Simulation summary

Task: estimate the SevenNet-0 (machine-learned potential) result for MoCr3O8 in Cmmm, #65 (remark: without LO-TO splitting).
Answer: highest phonon wavenumber at q = 0 (without LO–TO splitting) 747 cm^-1

Q: What does MEAM (force field) give for Fe2CoNi in P-6m2, #187 (remark: without LO-TO splitting)?
A: The highest phonon wavenumber at q = 0 (without LO–TO splitting) is 297 cm^-1.

Task: estimate the r²SCAN result for KNbH3 in Pm-3m, #221 (remark: without LO-TO splitting).
Answer: highest phonon wavenumber at q = 0 (without LO–TO splitting) 1343 cm^-1

Task: estimate the PET-MAD-S 1.6 (machine-learned potential) result for NaGaS2 in I-42d, #122 (remark: without LO-TO splitting).
Answer: highest phonon wavenumber at q = 0 (without LO–TO splitting) 371 cm^-1

Task: estimate the PET-OMAD-S (machine-learned potential) result for ordered PbSe0.5Te0.5 in P4/mmm, #123 (ε = +1.5% along [110], all other strain components zero) (remark: without LO-TO splitting).
Answer: highest phonon wavenumber at q = 0 (without LO–TO splitting) 82 cm^-1

Q: What does PET-OMat-S (machine-learned potential) give for Fe2Pt3Ni3 in P4mm, #99 (remark: without LO-TO splitting)?
A: The highest phonon wavenumber at q = 0 (without LO–TO splitting) is 250 cm^-1.

Q: What does GFN1-xTB (tight binding) give for Si3GeSn2 in I-4m2, #119 (remark: without LO-TO splitting)?
A: The highest phonon wavenumber at q = 0 (without LO–TO splitting) is 370 cm^-1.

Q: What does MACE-MPA-0 (machine-learned potential) give for Ru3Cu3Al2 in R-3m, #166 (remark: without LO-TO splitting)?
A: The highest phonon wavenumber at q = 0 (without LO–TO splitting) is 291 cm^-1.

Task: estimate the PET-OMat-S (machine-learned potential) result for ZrNbN2 in P4/mmm, #123 (-2% uniaxial deformation along [110]) (remark: without LO-TO splitting).
Answer: highest phonon wavenumber at q = 0 (without LO–TO splitting) 526 cm^-1

Q: What does PET-OMAD-S+D3(BJ) (machine-learned potential) give for WMoS2Se2 in P-6m2 (+3% biaxial strain in the (0001) plane, other dimensions held) (remark: without LO-TO splitting)?
A: The highest phonon wavenumber at q = 0 (without LO–TO splitting) is 431 cm^-1.

Measurements on unstrained Sb2Te3 (rhombohedral, R-3m) find a highest zone-centre phonon of 165 cm⁻¹ (Raman spectroscopy).
Q: What does LDA give for Sb2Te3 in R-3m, #166 (-1.5% uniaxial deformation along [11-20]) (remark: without LO-TO splitting)?
A: The highest phonon wavenumber at q = 0 (without LO–TO splitting) is 169 cm^-1.

Task: estimate the PBEsol result for pyrite-type PtP2 in Pa-3 (+1.5% biaxial strain in the (001) plane) (remark: without LO-TO splitting).
Answer: highest phonon wavenumber at q = 0 (without LO–TO splitting) 482 cm^-1

Q: What does PBE+D3(BJ) give for tetragonal SnO (biaxial ε∥ = +3.6%, (001) plane) (remark: without LO-TO splitting)?
A: The highest phonon wavenumber at q = 0 (without LO–TO splitting) is 389 cm^-1.

Q: What does PBE give for PbSc2SnO6 in P4/mmm, #123 (remark: without LO-TO splitting)?
A: The highest phonon wavenumber at q = 0 (without LO–TO splitting) is 678 cm^-1.

Q: What does PET-OMat-S (machine-learned potential) give for InGa2NAs2 in P3m1, #156 (remark: without LO-TO splitting)?
A: The highest phonon wavenumber at q = 0 (without LO–TO splitting) is 532 cm^-1.

Task: estimate the PBE result for ordered Al1.5Ga0.5S3 in R3, #146 (ε = +2.25% along [0001], all other strain components zero) (remark: without LO-TO splitting).
Answer: highest phonon wavenumber at q = 0 (without LO–TO splitting) 367 cm^-1

Task: estimate the PBE result for CuInAl in F-43m, #216 (remark: without LO-TO splitting).
Answer: highest phonon wavenumber at q = 0 (without LO–TO splitting) 205 cm^-1

Q: What does PET-OMat-S (machine-learned potential) give for ordered W0.5Mo0.5Co3 in P-6m2, #187 (remark: without LO-TO splitting)?
A: The highest phonon wavenumber at q = 0 (without LO–TO splitting) is 292 cm^-1.

Experiment gives NaBr (Fm-3m) a highest zone-centre phonon of 135 cm⁻¹ (film, far-infrared transmission).
Task: estimate the PET-OMat-S+D3(BJ) (machine-learned potential) result for rock-salt NaBr in Fm-3m, #225 (biaxial ε∥ = +1.2%, (001) plane) (remark: without LO-TO splitting).
Answer: highest phonon wavenumber at q = 0 (without LO–TO splitting) 153 cm^-1

Q: What does PET-MAD-S 1.6 (machine-learned potential) give for wurtzite AlP in P63mc (remark: without LO-TO splitting)?
A: The highest phonon wavenumber at q = 0 (without LO–TO splitting) is 436 cm^-1.

Q: What does LDA give for inverse perovskite Ti3AlN (+1% uniaxial deformation along [110]) (remark: without LO-TO splitting)?
A: The highest phonon wavenumber at q = 0 (without LO–TO splitting) is 695 cm^-1.

Q: What does PBE give for CdZnS2 in P-4m2 (-4.5% biaxial strain in the (001) plane) (remark: without LO-TO splitting)?
A: The highest phonon wavenumber at q = 0 (without LO–TO splitting) is 312 cm^-1.

Task: estimate the r²SCAN result for PbFCl-type SrFCl (remark: without LO-TO splitting).
Answer: highest phonon wavenumber at q = 0 (without LO–TO splitting) 315 cm^-1

Task: estimate the r²SCAN result for TaCdSe2 in P-6m2, #187 (remark: without LO-TO splitting).
Answer: highest phonon wavenumber at q = 0 (without LO–TO splitting) 274 cm^-1